Simulation summary

Compound, Symmetry, System, Theory, Remark, Result, lab value
InSbTe3, P-1, "neutral Sb-on-Te antisite (next to 3 In, 2 Sb and 1 Te), 30-atom cell, from the pure elements", PET-MAD-S 1.6 (machine-learned potential), -, formation enthalpy 0.4 eV, -
ordered In0.5Al0.5N, "P3m1, No. 156", "Cd_{Al} (site 1 of 3), 1 in 9", PET-OMat-S+D3(BJ) (machine-learned potential), -, substitution energy E_sub 4.1 eV, -
Zr4CoAu, "I422, No. 97", "(1 0 0) slab, 10.0 Å film", PBE, -, ⟨dNN⟩ 2.652 Å; vertical distance between the film's topmost and bottommost nuclei 8.301 Å; shortest interatomic distance 2.522 Å, -
BaCa2F6, "Immm, No. 71", "(0 1 0) slab, 11.7 Å film", HSE06@PBE, -, calculated band gap Eg 7.3 eV, -
YAg2, "I4/mmm, No. 139", "(1 0 0) slab, 7.3 Å film", PBE, -, average DOS within approximately ±0.2 eV of the Fermi level 0.667 states/eV per atom, -
NiFe, "R-3m, No. 166", "(10-11) slab, 8.5 Å film", r²SCAN, -, work function Φ 4.6 eV, -
MnPdTe2, "P-3m1, No. 164", -, PBEsol, -, formation energy -0.2 eV atom⁻¹, -
In2AlGaMg2O8, "Pm, No. 6", -, LDA, doubtful, harmonic average of the effective mass of holes over crystal directions 4.748 mₑ, -
InSb3Se3S3, -, sheet, rev-vdW-DF2, doubtful, EA 4.6 eV, -
hexagonal close-packed Al, -, -, PBE, -, mean atomic volume 17 Å3/atom, Al (Fm-3m): volume = 16.41 Å³/atom (diffraction)
Cu, Fm-3m, "(110) surface, 3.8 Å film", LDA, -, work function Φ 4.8 eV, "work function = 4.48 eV (single crystal, (110) face, photoelectric yield)"
MnNiSe2, "R3m, No. 160", "2D sheet, 1 layer", LDA, -, total magnetic moment per atom 0.8 μB per atom, -